First-principles data

DFT-r2SCAN run on Pb2ZrTiO6 (space group I4mm) finished: lattice constant a = 5.693 Å, lattice constant c = 8.370 Å, density = 7.951 g/cm³, mean distance to the nearest neighbour = 2.054 Å
DFT-PBEsol run on CoNi3Ge4 (space group Pm) finished: lattice constant a = 5.316 Å, lattice constant b = 3.370 Å, lattice constant c = 5.803 Å, density = 8.394 g/cm³, mean distance to the nearest neighbour = 2.316 Å, β of the conventional cell = 90.07 °
DFT-PBE run on LiNiO6Cl (space group P312), under biaxial strain of +1% in the (11-20) plane finished: lattice constant a = 4.714 Å, lattice constant c = 4.771 Å, density = 3.589 g/cm³, mean distance to the nearest neighbour = 1.768 Å, shortest distance from Li to its first shell of neighbours = 2.214 Å, longest distance from Li to its first shell of neighbours = 2.267 Å
DFT-PBEsol run on Sn2SiGeO8 (space group P1), under biaxial strain of -0.8% in the (010) plane finished: lattice constant a = 5.185 Å, lattice constant b = 5.245 Å, lattice constant c = 9.073 Å, density = 3.598 g/cm³, mean distance to the nearest neighbour = 1.782 Å, shortest distance from Ge to its first shell of neighbours = 1.746 Å
PBE+U run on Sr2NdMn3O9 (space group C2/c) finished: lattice constant a = 9.587 Å, lattice constant b = 5.517 Å, lattice constant c = 13.31 Å, β of the conventional cell = 90.20 °
DFT-PBEsol run on Ga5AlN6 (space group P31m) finished: lattice constant a = 5.492 Å, lattice constant c = 5.159 Å, density = 5.664 g/cm³, mean distance to the nearest neighbour = 1.923 Å
DFT-PBEsol run on wurtzite SiGe, -0.75% uniaxial strain parallel to [1-100] finished: lattice constant a = 3.879 Å, lattice constant c = 6.447 Å, density = 3.962 g/cm³, mean distance to the nearest neighbour = 2.384 Å, shortest distance from Si to its first shell of neighbours = 2.384 Å, longest distance from Si to its first shell of neighbours = 2.408 Å
DFT-PBE run on ZrTiO4 (space group Cmmm), under biaxial strain of -1.6% in the (100) plane finished: lattice constant a = 6.758 Å, lattice constant b = 6.671 Å, lattice constant c = 3.083 Å, density = 4.853 g/cm³, mean distance to the nearest neighbour = 1.998 Å, shortest distance from O to its first shell of neighbours = 1.980 Å [experimental value: unstrained ZrTiO4 (orthorhombic, Pbcn): density 5.06 g/cm³]
PBE+D3(BJ) run on cinnabar (HgS) (space group P3221), -2% biaxial strain in the (0001) plane finished: lattice constant a = 4.082 Å, lattice constant c = 9.642 Å, density = 8.330 g/cm³, mean distance to the nearest neighbour = 2.417 Å, shortest distance from Hg to its first shell of neighbours = 2.417 Å, longest distance from Hg to its first shell of neighbours = 2.417 Å [experimental value: unstrained HgS (cinnabar, P3121): density 8.1 g/cm³; unstrained HgS (α, cinnabar, P3121): a = 4.149, c = 9.495 Å]
PBE+D3(BJ) run on AlB4N5 (space group Fmm2) finished: lattice constant a = 2.670 Å, lattice constant b = 32.53 Å, lattice constant c = 4.622 Å, density = 2.321 g/cm³, mean distance to the nearest neighbour = 1.541 Å
DFT-PBEsol run on HgSO4 (space group Pmn2_1) finished: lattice constant a = 6.564 Å, lattice constant b = 4.820 Å, lattice constant c = 4.871 Å, density = 6.393 g/cm³, mean distance to the nearest neighbour = 1.612 Å [experimental value: a = 6.572, b = 4.778, c = 4.812 Å (diffraction, on the paper's own axes), density 6.47 g/cm³]
PBE+D3(BJ) run on BiSb3SeTe5 (space group Cm) finished: lattice constant a = 19.93 Å, lattice constant b = 4.256 Å, lattice constant c = 7.384 Å, density = 6.898 g/cm³, mean distance to the nearest neighbour = 2.975 Å, β of the conventional cell = 97.08 °
DFT-PBEsol run on CaTi2GeO6 (space group Fm-3m), under an applied pressure of 9 GPa finished: lattice constant a = 7.576 Å, density = 4.650 g/cm³, mean distance to the nearest neighbour = 2.051 Å, shortest distance from Ge to its first shell of neighbours = 2.679 Å, longest distance from Ge to its first shell of neighbours = 2.679 Å, change in volume = -4.168 %
rev-vdW-DF2 run on GaBP2 (space group P-6m2) finished: lattice constant a = 3.619 Å, lattice constant c = 7.279 Å, density = 2.866 g/cm³, mean distance to the nearest neighbour = 2.089 Å
PBE+D3(BJ) run on Ga8TeSe7 (space group P3m1), +0.5% uniaxial strain parallel to [11-20] finished: lattice constant a = 3.815 Å, lattice constant c = 31.95 Å, density = 5.091 g/cm³, mean distance to the nearest neighbour = 2.473 Å, shortest distance from Te to its first shell of neighbours = 2.610 Å, longest distance from Te to its first shell of neighbours = 2.612 Å
DFT-r2SCAN run on LaAlGe (space group I4_1md) finished: lattice constant a = 4.373 Å, lattice constant c = 14.75 Å, density = 5.617 g/cm³, mean distance to the nearest neighbour = 2.737 Å [experimental value: a = 4.334, c = 14.81 Å (LaPtSi-type tetragonal, single crystal, 250 K, single-crystal x-ray diffraction)]